Ni₃GeSe₄ in Pmm2 by MACE-MPA-0 (machine-learned potential) => volume 19.8 Å³/atom
GeSi₉C₂ in P3m1 by rMS-RPBEl (remark: doubtful: it includes the strain energy of another functional's geometry) => formation energy 0.58 eV/atom
Ti₆ZnBi₂ in P6̄2m by DFT (LDA) => density of states within about 0.2 eV of the Fermi level 0.754 states/eV per atom
HfScCu₂Si₂ in P2₁/m, -2.4% biaxial strain in the (100) plane by SG4 => computed band gap 0.00 eV
Ag₈CuSb₃ in P3m1 by r2SCAN+SOC => formation energy 0.21 eV/atom
CoNi2Sn in P4/mmm by PET-OMat-S (machine-learned potential) => lowest optical phonon at the zone centre (negative if imaginary) 131.3 cm⁻¹
Ge3AsO4F3 in R3 by r2SCAN+rVV10 (remark: doubtful) => hole mass (harmonic mean over directions) 2.033 m_e
Cs₂KVBr₆ in Fm3̄m, no spin by DFT-PBEsol => volume 34.4 Å³/atom
Au₂InSn in P4/mmm, on the lattice of Au2AgSn by DFT-PBEsol (remark: doubtful) => mean Fermi velocity 8.921 10⁵ m/s
SrPdSn₃ in I4mm by r2SCAN+rVV10+SOC => volume 25.9 Å³/atom; vs observed: volume = 25.77 Å³/atom (diffraction)
KLuO₂ in P6₃/mmc, at 10 GPa by DFT-PBEsol => computed band gap 3.63 eV
Zr₄Al in I4/mmm by PET-OMat-S (machine-learned potential) => shear modulus (Hill average) 31.43 GPa, Young's modulus (Hill average) 84.43 GPa, Poisson's ratio (Hill average) 0.343, longitudinal speed of sound in a polycrystal 4.699 km/s, transverse speed of sound in a polycrystal 2.296 km/s, elastic Debye temperature 274.7 K
AgTi₇ in Fm3̄m by vdW-DF2 (remark: doubtful: it includes the strain energy of another functional's geometry) => formation energy 0.12 eV/atom
Y₄AuAl₃ in Pmm2 by DFT-PBEsol => volume 23.7 Å³/atom
FrRb₂Ag₃Sb₂ in R3̄m by PET-MAD-S 1.6 (machine-learned potential) => shear modulus (Hill average) 8.68 GPa, Young's modulus (Hill average) 22.62 GPa, elastic constant C11 29.67 GPa, elastic constant C12 13.41 GPa, elastic constant C13 13.69 GPa, elastic constant C33 31.54 GPa
L12 Mn₃Ge in Pm3̄m, -0.8% biaxial strain in the (111) plane by PBEsol+DMFT => largest lasting moment of a d shell in the paramagnet 2.770 μB, largest instantaneous moment of a d shell 3.155 μB
HfSc₂PdCu₂Zn₃ in Amm2, +0.75% biaxial strain in the (001) plane by DFT-PBEsol => density of states within about 0.2 eV of the Fermi level 0.751 states/eV per atom, energy relative to the unstrained cell 0.901 meV/atom, mean in-plane stress, positive in tension 1.123 GPa
Co₂Ag₂Cu₃ in R3m, at 9 GPa by DFT-PBEsol => lattice constant a 2.585 Å, lattice constant c 44.04 Å, density 10.25 g/cm³, mean distance to the nearest neighbour 2.509 Å, shortest distance from Co to its first shell of neighbours 2.448 Å, longest distance from Co to its first shell of neighbours 2.665 Å
Na₂PbSiSe₄ in I4̄2m by DFT-HSE06 => computed smallest direct gap 2.914 eV
BeNa₂SiTeSe₃ in P1 by DFT-PBEsol => computed band gap 2.42 eV
Ge₂Bi₂Te₅ in Cm, +0.8% biaxial strain in the (100) plane by DFT-PBEsol (remark: doubtful: the gap is so narrow that the bands may be crossed or inverted) => computed smallest direct gap 0.302 eV
Al7PSb6 in I-4m2 by r2SCANh => computed smallest direct gap 1.621 eV
In₂Al₃PAs₄ in Imm2, +1% biaxial strain in the (001) plane by DFT-PBEsol => volume 24.6 Å³/atom
TiSi4C5 in R3m by DFT-r2SCAN => volume 10.9 Å³/atom